At the PBE level, CeB3N4 (space group P-62c, No. 190) shows an E_f of -1.16 eV per atom.
According to r2SCAN+U, MnCO3 (space group R32, No. 155) has an E_f of -1.81 eV per atom. Measurements on MnCO3 (calcite type, R-3c) find a formation enthalpy of -892 kJ/mol (298.15 K, third-law analysis of decomposition equilibria with measured entropy).
According to vdW-DF3-opt2, CsGaS2-mC16 (space group C2/c) has an E_f of -1.11 eV per atom.
According to r2SCAN, Mg2AlCSb (space group P4/mmm, No. 123) has an E_f of -0.12 eV per atom.
At the r2SCAN+U level, La4Ni3O8 (space group I4/mmm) shows an E_f of -2.72 eV per atom.
At the PBE level, SiC (space group R-3m, No. 166) shows an E_f of -0.13 eV per atom. As measured, SiC (3C, F-43m) has a formation enthalpy of -62.7 kJ/mol, or -0.325 eV/atom (298 K).
According to r2SCAN+rVV10, K4PdP2Br2 (space group Ima2, No. 46) has an E_f of -1.17 eV per atom.
At the r2SCAN+rVV10 level, Tl3WO3F3 (space group R-3, No. 148) shows an E_f of -2.09 eV per atom.